Task: estimate the GGA-PBEsol result for TiNbO4 (space group P-4m2).
Answer: magnetic moment 0.15 μ_B/atom

Task: estimate the GGA-PBE result for CuBa<sub>2</sub>S<sub>3</sub> (space group P-6) (cell parameters taken from Ba<sub>2</sub>CuSe<sub>3</sub>).
Answer: magnetic moment 0.17 μ_B/atom

Task: estimate the r²SCAN result for PdCo<sub>3</sub> (space group C2/m) (ferromagnetically ordered).
Answer: magnetic moment 1.48 μ_B/atom

Q: What does HSE03 give for VZrS<sub>4</sub> (space group P-6m2) (-0.5% equibiaxial strain in (0001))?
A: The magnetic moment is 0.17 μ_B/atom.

Q: What does GGA-PBEsol give for NiPtCoFe (space group Pmmm) (+1% equibiaxial strain in (001))?
A: The magnetic moment is 1.39 μ_B/atom.
Experimentally, unstrained Fe0.25Co0.25Ni0.25Pt0.25 (alloy, Fm-3m) has a saturation moment per atom of 1.464 μB (magnetization isotherm at 50 K).

Q: What does GGA-PBE give for NiPtFe<sub>2</sub> (space group P2/m) (+3% [010] uniaxial strain, lateral dimensions fixed)?
A: The magnetic moment is 1.64 μ_B/atom.

Task: estimate the GGA-PBE result for Fe<sub>9</sub>Mn<sub>2</sub>V<sub>6</sub>B<sub>5</sub> (space group Cm).
Answer: magnetic moment 0.23 μ_B/atom

Task: estimate the r2SCAN+rVV10 result for Ni<sub>5</sub>Co<sub>4</sub>Fe<sub>2</sub>Mn (space group Pmmm).
Answer: magnetic moment 1.59 μ_B/atom

Task: estimate the r²SCAN result for Cr<sub>3</sub>CdCa<sub>2</sub>O<sub>9</sub> (space group P2<sub>1</sub>/m).
Answer: magnetic moment 0.40 μ_B/atom

Task: estimate the LDA result for PdPtCoMn (space group Pmmm).
Answer: magnetic moment 1.16 μ_B/atom

Task: estimate the r²SCAN result for Fe<sub>3</sub>B<sub>2</sub>O<sub>6</sub> (space group Pnnm).
Answer: magnetic moment 0.00 μ_B/atom

Q: What does r²SCAN give for La4V6O19 (space group C2)?
A: The magnetic moment is 0.00 μ_B/atom.

Q: What does r²SCAN give for ZnCdCuO3 (space group P4mm)?
A: The magnetic moment is 0.04 μ_B/atom.

Q: What does GGA-PBE give for GdNaS<sub>2</sub> (space group R-3m)?
A: The magnetic moment is 1.75 μ_B/atom.
In the lab, it shows a saturation moment per atom of 1.8 μB (powder, 0.5 K, SQUID magnetometry).

Task: estimate the PBEsol+U result for Cr<sub>2</sub>ZnO<sub>4</sub> (space group I4<sub>1</sub>/amd).
Answer: magnetic moment 0.00 μ_B/atom

Task: estimate the r²SCAN result for cubic BaFeO3 (space group Pm-3m) (+1% biaxial strain in the (001) plane, other dimensions held).
Answer: magnetic moment 0.80 μ_B/atom
Measurements on unstrained BaFeO3 (cubic perovskite, Pm-3m) find a saturation moment per atom of 0.7 μB (powder, in a saturating field, magnetisation).

Task: estimate the GGA-PBE result for Fe2IrPd (space group P4/mmm) (remark: not the ground state).
Answer: magnetic moment 1.48 μ_B/atom

Task: estimate the GGA-PBEsol result for L12 Pd3Fe (space group Pm-3m) (remark: doubtful).
Answer: magnetic moment 1.07 μ_B/atom
As measured, Pd3Fe (Pm-3m) has a saturation moment per atom of 1.09 μB (Cu3Au type, 0 K, ordered state).

Q: What does PBE+U give for V<sub>3</sub>Ti<sub>2</sub>NaO<sub>8</sub> (space group Cm)?
A: The magnetic moment is 0.14 μ_B/atom.

Task: estimate the r²SCAN result for antiperovskite PdFe<sub>3</sub>N.
Answer: magnetic moment 1.76 μ_B/atom

Task: estimate the r²SCAN result for Co (space group Im-3m).
Answer: magnetic moment 1.94 μ_B/atom
Experimentally, it has a saturation moment per atom of 1.41 μB (bcc).

Task: estimate the PBE+U result for CdNiO2 (space group R-3m) (+2.4% biaxial strain in the (0001) plane).
Answer: magnetic moment 0.00 μ_B/atom

Task: estimate the GGA-PBEsol result for CrBiKO<sub>3</sub> (space group Imm2).
Answer: magnetic moment 0.48 μ_B/atom

Q: What does HSE06 give for LaYFe2O6 (space group P4/mmm)?
A: The magnetic moment is 1.00 μ_B/atom.